Crystal  Space group  System  Functional  Remark  Result  experimental value
Cs2KAlCl6 (cesium potassium aluminum chloride)  No. 225  -  M08-SO  -  theoretical band gap 8.33 eV  -
intermetallic AgAl3  No. 13  -  PBEsol  -  electron-phonon coupling constant λ 0.459; electrons' mean free path at 300 K 12.28 nm  -
intermetallic MoNi2Ga  No. 123  on the lattice of MoNi2Al  r²SCAN  -  resistivity times mean free path, ρλ (along c) 9.678 10⁻¹⁶ Ω m²  -
Sr2CAs2BrI  No. 8  -  HISS+SOC  -  theoretical band gap 1.82 eV  -
intermetallic Ir2NiAu2  No. 166  -  PET-OMat-S (machine-learned potential)  without LO-TO splitting  top optical phonon 221 cm⁻¹  -
Zn3GaAlS6  R3m  -  r²SCAN  -  volume 19.4 Å³ per atom  -
NiCo2Al3  P4/mmm  -  PET-OMat-S (machine-learned potential)  -  energy of formation -0.61 eV per atom  -
L12 AuCu3  No. 221  -  r²SCAN  -  volume 13.0 Å³ per atom  volume 13.08 Å³/atom (diffraction)
Si3Ge4  No. 166  -  PBEsol  -  theoretical band gap 0.43 eV  -
AlNbO4 (aluminum niobium oxide)  No. 30  +0.8% uniaxial strain along [100]  HSE06  -  theoretical band gap 4.74 eV  -
intermetallic FePdNi4  No. 216  -  PBEsol+DMFT  -  theoretical band gap 0.00 eV  -
intermetallic Mg2NiAg  No. 225  -  PBEsol  -  energy of formation -0.14 eV per atom  -
Ta2TiMoSi4 (tantalum titanium molybdenum silicide)  No. 25  -  PBEsol  without LO-TO splitting  top optical phonon 422 cm⁻¹  -
PdNiTe4 (palladium nickel telluride)  No. 10  +2.25% shear strain between [001] and [010]  HSE06+D3(BJ)  -  density of states within about 0.2 eV of the Fermi level 0.353 states/eV per atom; energy relative to the unstrained cell 1.897 meV/atom; shear stress 1.222 GPa  -
intermetallic SrAg5  No. 191  -  LDA  -  lowest optical phonon at the zone centre (negative if imaginary) 51.41 cm⁻¹  -
Na2PbI4 (sodium lead iodide)  No. 65  +2.4% biaxial strain in the (001) plane, other dimensions held  r²SCAN  -  lowest optical phonon at the zone centre (negative if imaginary) 33.25 cm⁻¹; mean electronic relative permittivity 3.814; long-wavelength refractive index (mean over directions) 1.953  -
GeZr2TiO8  Cmm2  on the lattice of HfZr2TiO8  r²SCAN  -  theoretical band gap 2.49 eV  -
intermetallic TiIn3  No. 139  -  PET-OMAD-S (machine-learned potential)  -  bulk modulus 82 GPa  -
CsRb2At3  No. 164  -  AM05  -  energy of formation -1.50 eV per atom  -
Hg2MgZn3S6 (mercury magnesium zinc sulfide)  No. 8  -  MACE-MPA-0 (machine-learned potential)  -  bulk modulus 59 GPa  -
ZrTaSeTe3  No. 156  +0.5% biaxial strain in the (0001) plane  rVV10  without LO-TO splitting  top optical phonon 236 cm⁻¹  -
half-Heusler TiIrAs  -  -0.5% biaxial strain in the (001) plane  vdW-DF-C09  -  theoretical smallest direct gap 1.002 eV  -
intermetallic Ni8Sn  No. 139  -  PBEsol  -  elastic constant C13 172.9 GPa; elastic constant C33 282.8 GPa; elastic constant C44 116.4 GPa; largest spin moment on one atom 0.372 μB; Poisson's ratio (Hill average) 0.324; longitudinal speed of sound in a polycrystal 5.778 km/s  -
Ag2O3  Fdd2  -1% biaxial strain in the (100) plane  HSE06  -  volume 12.5 Å³ per atom  unstrained Ag2O3 (Fdd2): volume 12.36 Å³/atom (diffraction)